Simulation summary

## Bi3Hg3Pu2 (Pmmm)
r²SCAN results
magnetic moment per atom: 0.00 μ_B/atom

## Al3Cu2Pr3 (Cmcm)
r²SCAN results
remark: 4f moments left out
magnetic moment per atom: 0.00 μ_B/atom

## C7Y4 (P2_1/c)
HSE06 results
calculated band-gap energy: 1.18 eV

## Al3CuSc2 (P6_3/mmc)
r²SCAN results
ΔHf: -0.51 eV/atom

## ordered Ba1.5Sr0.5MgSi2O7 (Cm)
r2SCAN+rVV10, without spin-orbit coupling, averaged at 300 K, over all directions results
⟨mh*⟩: 7.78 m₀

## Cs2Cd3Te4 (Ibam)
r2SCAN+rVV10 results
elongation of the equilibrium crystal habit: 1.23
flatness of the equilibrium crystal habit: 1.15
⟨γ⟩_Wulff: 0.32 J/m^2
nanoparticle formation energy (size 5 nm): -0.772 eV/atom
sphericity of the equilibrium crystal shape: 0.92

## Ru2YZr(110) surface (P4/mmm)
GGA-PBEsol results
E_vac − EF: 3.86 eV

## brookite (titania)
r²SCAN results
mean atomic volume: 10.7 Å3/atom
expt.: volume = 10.72 Å³/atom (diffraction)

## CsSe2Tl3 (C2/m)
HSE06 results
calculated band-gap energy: 1.15 eV

## Bi5Se8(311) surface (F-43m)
r2SCAN+rVV10 results
γ_surf: 0.29 J/m^2

## CdCu2S2Se2Si (C2)
r²SCAN results
ΔHf: -0.56 eV/atom

## GaInTe3 (Cc)
r2SCAN+rVV10 results
K0: 28 GPa